| compound | symmetry | system | functional | remark | result | experiment |
|---|---|---|---|---|---|---|
| PbPd₂Sc | Fm-3m | - | PBEsol | - | formation energy -0.67 eV per atom | - |
| V₂W | P-3m1 | - | HSE06 | doubtful: it includes the strain energy of another functional's geometry | formation energy -0.06 eV per atom | - |
| Al₂₈As₁₂In₇S₂Sb₂₁ | P1 | closely spaced dopants | r2SCAN | doubtful | energy change ΔE on forming the pair from isolated defects -0.341 eV | - |
| B-O₅V₂ | - | chlorine atom occupying an oxygen lattice site (site 1 of 3), x_Cl = 3.33% | PBEsol | doubtful: the moment doesn't fit the electron count, so bands are partly filled on this k-mesh | net spin magnetisation per cell 0.584 Bohr magnetons; largest local magnetic moment (spin contribution) 0.137 Bohr magnetons | - |
| PdSb₂Zr | - | thin (100)-oriented layer, thickness ≈ 8 Å, indices referred to the ordered cell, Bi substituted for the outermost Sb | rVV10 | - | E_vac − E_F 4.30 eV | - |
| AtO₆RhSr | P312 | - | r2SCAN | - | electron band mass 1.63 m0 | - |
| hcp Rh | P63/mmc | - | PBEsol | - | unit-cell edge length a 2.696 angstrom; c lattice constant 4.344 angstrom | - |
| GaIn₂P₂Sb(010) | Cm | 8.4 Å thick film | PBEsol | - | ionization potential (IP) 4.94 eV | - |
| Au₂F₈Sb | C2/m | 2D sheet, 1 monolayer | r2SCAN+D3(BJ) | doubtful | E_vac − E_F 8.17 eV | - |
| epsilon-Fe₃Ge(10-10) | - | 4.4 Å thick film | r2SCAN | - | E_vac − E_F 4.72 eV | - |
| As₃Be₂PSi₂ | Pm | - | SevenNet-0 (machine-learned potential) | - | transverse sound velocity v_t of the polycrystalline aggregate 2.438 km/s; Debye temperature from elastic wave velocities 308.0 K | - |
| GaNiV(11-20) | P6₃/mmc | 8.2 Å thick film | r2SCAN+SOC | doubtful: it includes the strain energy of another functional's geometry | γ_surf 1.92 J/m2 | - |
| WMoS4 | Cm | - | HSE06@PBE | - | calculated widest band gap in the vicinity of the Fermi level 1.426 eV; calculated E_LUMO − E_HOMO 1.426 eV | WMoS4 (alloy, P63/mmc): band gap = 1.4 eV (photoluminescence at ambient conditions) |
| Bi₅Se₈(001) | F-43m | 6.0 Å thick film | HSE06 | - | E_vac − E_F 5.25 eV | - |
| Ag₄Al₇Cu₂In | Pm | closely spaced dopants | r2SCAN+SOC | doubtful: it includes the strain energy of another functional's geometry | energy change ΔE on forming the pair from isolated defects -0.073 eV | - |
| GePb₆Se₈Sn | Cm | - | LDA | - | cell volume per atom 27.6 Å³ per atom | - |
| La₃O₃Se | R-3 | nitrogen atom occupying an oxygen lattice site, x_N = 16.7% | PBEsol0 | - | calculated E_LUMO − E_HOMO 1.542 eV; net spin magnetisation per cell 1 Bohr magnetons; largest local magnetic moment (spin contribution) 0.021 Bohr magnetons | - |
| Pd5Ni | R32 | (10-10) surface, 5.4 Å film | PBEsol | - | D(E) averaged from about 0.2 eV below to about 0.2 eV above E_F 1.864 states/eV per atom; spin polarisation near the Fermi level -54.12 %; largest local magnetic moment (spin contribution) 1.069 Bohr magnetons | - |
| O₂Ru | Pa-3 | vanadium atom occupying a ruthenium lattice site, substitution level 1/8 | SOGGA | - | substitution energy -3.12 eV | - |
| alpha-TeO2 | P41212 | Sc substituting for Te, 1 in 16 | r2SCAN+rVV10 | - | calculated widest band gap in the vicinity of the Fermi level 3.126 eV; calculated E_LUMO − E_HOMO 0.000 eV | undoped TeO2 (P41212): optical gap = 3.5 eV |
| AsP | - | neutral arsenic vacancy defect in a sheet, periodic cell with 32 atoms | LDA | doubtful: a missing or small moment may come from starting with too little spin, or none | E_vac − E_F 5.63 eV | - |
| F₆K₃Zn | I4/m | barium atom occupying a potassium lattice site (8-fold site), substitution level 1/9 | r2SCAN+D3(BJ)-ATM+SOC | - | substitution energy -6.13 eV | - |
| PoRa | Fm-3m | - | r2SCAN+SOC | - | electron band mass 0.36 m0 | - |
| Ni₄Pd(100) | C2/m | 7.2 Å thick film | rMS-RPBEl | - | net magnetization 0.69 μB/atom | - |
| NbO₁₀V₃ | P1 | - | PBEsol | doubtful: it relaxed to a cell whose proportions differ from the given one's by over 8% | formation energy -2.41 eV per atom | - |
| FeSi₂Zr₂(100) | P4/mbm | 6.1 Å thick film | r2SCAN | - | D(E) averaged from about 0.2 eV below to about 0.2 eV above E_F 0.764 states/eV per atom | - |
| MgZn7O8 | Cm | neutral Zn vacancy (site 3 of 7), 32-atom cell, from the pure elements | r2SCAN | - | formation energy E_f 6.07 eV | - |
| AsHg₂K₂Sb(11-20) | P3m1 | 4.7 Å thick film | PBEsol | - | γ_surf 0.33 J/m2 | - |
| Cr3Si | Pm-3n | Sn substituting for Si, 1 in 8 | HLE17 | - | D(E) averaged from about 0.4 eV below to about 0.4 eV above E_F 0.811 states/eV per atom | - |
| Mo₂S₃Se₃W | P3m1 | bismuth atom occupying a selenium lattice site (site 2 of 3), substitution level 1/12 | HSE06+D3(BJ) | doubtful | net spin magnetisation per cell 0.000 Bohr magnetons; largest local magnetic moment (spin contribution) 0.000 Bohr magnetons | - |
| In2GaP2As | I-4m2 | Sn substituting for Ga, 1 in 5 | r2SCAN+D3(BJ)-ATM | - | substitution energy 1.48 eV | - |
| MoNbO₈Ti₂ | C222 | - | HSE06 | - | largest local magnetic moment (spin contribution) 2.426 Bohr magnetons | - |